Calculated properties

According to DFT (PBEsol), HgZn3S2Se2 (Pmm2) (remark: doubtful) has an ε(0) of 13.3.
According to DFT (r2SCAN), AgAlSn (F-43m) (on the lattice of PtAlSn) has a lowest ω_opt(Γ) (< 0 if imaginary) of 182.6 cm⁻¹, a λ_e-ph of 0.577 and an electron mean free path (EMFP) at 300 K of 9.128 nm.
At the DFT (r2SCAN) level, TiTa₃Nb₂N₆ (R32) shows a volume per atom of 10.4 Å^3/atom.
At the hybrid DFT (HSE06) level, Ba2CN2Cl2 (C2/m) shows a formation energy from the elements of -1.70 eV/atom.
According to MACE-MPA-0 (machine-learned potential), Rb4RhO4 (C2/m) (remark: without LO-TO splitting) has a highest phonon wavenumber at q = 0 (without LO–TO splitting) of 606 cm⁻¹.
At the r2SCAN+D4 level, orthorhombic perovskite LaGaO₃ shows a computed energy band gap of 4.47 eV. In the lab, it shows a band gap of 4.4 eV (orthorhombic perovskite).
At the PBEsol+U level, K₂CuF₂Br₂ (C2/m) shows a volume per atom of 21.7 Å^3/atom.
At the PET-OMat-S (machine-learned potential) level, K2Li4BiAs (Pmm2) shows a volume per atom of 26.7 Å^3/atom.
At the MACE-MPA-0 (machine-learned potential) level, CaSiN2 (Cmce) shows a formation energy from the elements of -1.26 eV/atom.
At the MGGAC level, SrMg₂N₂ (P3̄m1) (+1% biaxial strain parallel to (0001)) shows a computed minimum direct band gap of 2.727 eV.
At the CHGNet 0.3.0 (machine-learned potential) level, Ta₂Li (P2₁/m) (remark: doubtful: it relaxed to a cell whose proportions differ from the given one's by over 8%; without LO-TO splitting) shows a highest phonon wavenumber at q = 0 (without LO–TO splitting) of 364 cm⁻¹.
According to hybrid DFT (HSE06), BaSrCuAg (F4̄3m) has a N(E) within ~0.2 eV of E_F of 0.723 states/eV per atom, an average band velocity magnitude at E_F of 5.209 10⁵ m/s, a VRH shear modulus G of 12.99 GPa, an E_Hill of 32.98 GPa, an elastic stiffness constant C11 of 42.58 GPa and an elastic stiffness constant C12 of 14.46 GPa.
According to DFT (r2SCAN), K₃Na₆As₂P (Immm) (+1.5% biaxial strain parallel to (010)) (remark: without LO-TO splitting) has a highest phonon wavenumber at q = 0 (without LO–TO splitting) of 205 cm⁻¹.
At the SevenNet-l3i5 (machine-learned potential) level, Rb₂AgF₅ (P4/mmm) shows an elastic stiffness constant C44 of 3.92 GPa, a ν_VRH of 0.329, an isotropic aggregate V_P of 2.633 km/s, a transverse sound velocity v_t of the polycrystalline aggregate of 1.330 km/s and a Θ_D (elastic) of 160.8 K.
At the r2SCAN+D3(BJ) level, Sr₂BaCaMg₂P₂As₂ (Cm) shows a m_e* of 0.40 m_e.
According to DFT (r2SCAN), CaIn₂PbBr₆ (R3) (uniaxially strained by +3% along [0001]) has a lattice parameter a of 7.956 Å, a unit-cell parameter c of 20.45 Å, a ρ of 4.250 g/cm³, a mean nearest-neighbour distance of 2.989 Å, a smallest first-neighbour distance of lead of 3.008 Å and a d_max from Pb to its first coordination shell of 3.053 Å.
According to DFT (PBEsol), Ba₂AgCu (R3m) has a formation energy from the elements of -0.12 eV/atom.
According to HSE03, In₄NAs₃ (Amm2) has a computed energy band gap of 0.00 eV.
According to DFT (PBEsol), InAl₄PSb₄ (I4̄) has an ε(0) of 14.2.
According to r2SCAN+D3(BJ), ThSe₂Cl₂ (C2/m) (+1.5% biaxial strain parallel to (001)) has a d_max from Cl to its first coordination shell of 2.838 Å and an ε_⊥ (normal to the (001) plane) of -1.132 %.
According to DFT (r2SCAN), AgCd₂InS₄ (I4̄2m) (-4.5% biaxial strain parallel to (001)) has an energy relative to the unstrained structure of 15.51 meV per atom and a ⟨σ_∥⟩ (tension positive) of -2.279 GPa.
At the hybrid DFT (HSE06) level, AlSb (P42/mnm) (-1.5% uniaxial strain along [110]) shows a computed energy band gap of 1.23 eV. Measurements on unstrained AlSb (F-43m) find a band gap of 1.6 eV.
According to DFT (r2SCAN), ZnHfF₆ (Fm3̄m) has a m_e* of 0.59 m_e.
According to DFT (LDA), Sc₃MgO (Pm3̄m) has a lowest ω_opt(Γ) (< 0 if imaginary) of 197.7 cm⁻¹.
According to hybrid DFT (HSE06), Sc2Zr2CoNiZn2 (I4mm) (at 8 GPa) has a lowest ω_opt(Γ) (< 0 if imaginary) of 97.76 cm⁻¹.
At the HSE06+D3(BJ) level, InSbS₃ (C2/m) (-0.5% biaxial strain parallel to (100)) (remark: without LO-TO splitting) shows a highest phonon wavenumber at q = 0 (without LO–TO splitting) of 337 cm⁻¹.
At the PET-MAD-S 1.6+D3(BJ) (machine-learned potential) level, BaZnH₂O₂At₂ (Cm) shows a volume per atom of 23.4 Å^3/atom.
According to DFT (r2SCAN), Ta₂W₃Mn (R3̄m) has a computed energy band gap of 0.00 eV.
According to hybrid DFT (HSE06), MgBiO₃ (R3̄) has a formation energy from the elements of -1.57 eV/atom.
At the rVV10 level, HgB2C8N8 (P-3m1) (+3% biaxial strain in the (0001) plane, other dimensions held) shows a computed minimum direct band gap of 4.585 eV.
According to DFT (PBEsol), In₃GaAs₃Bi (R3m) (remark: metallic, and in good metals electrons carry most of the heat; the lattice part leaves out scattering by electrons, so may be too high) has a lowest ω_opt(Γ) (< 0 if imaginary) of 27.68 cm⁻¹, a lattice thermal conductivity (κ_xx + κ_yy + κ_zz)/3 at 300 K of 8.930 W m-1 K-1, a lattice contribution to the c-axis thermal conductivity at 300 K of 6.801 W m-1 K-1 and an average κ_L at 300 K (isotopically pure) of 8.948 W m-1 K-1.
At the MS-B86bl level, HfIr3 (Pm-3m) (+1.5% shear strain between [001] and [110]) shows a computed energy band gap of 0.00 eV.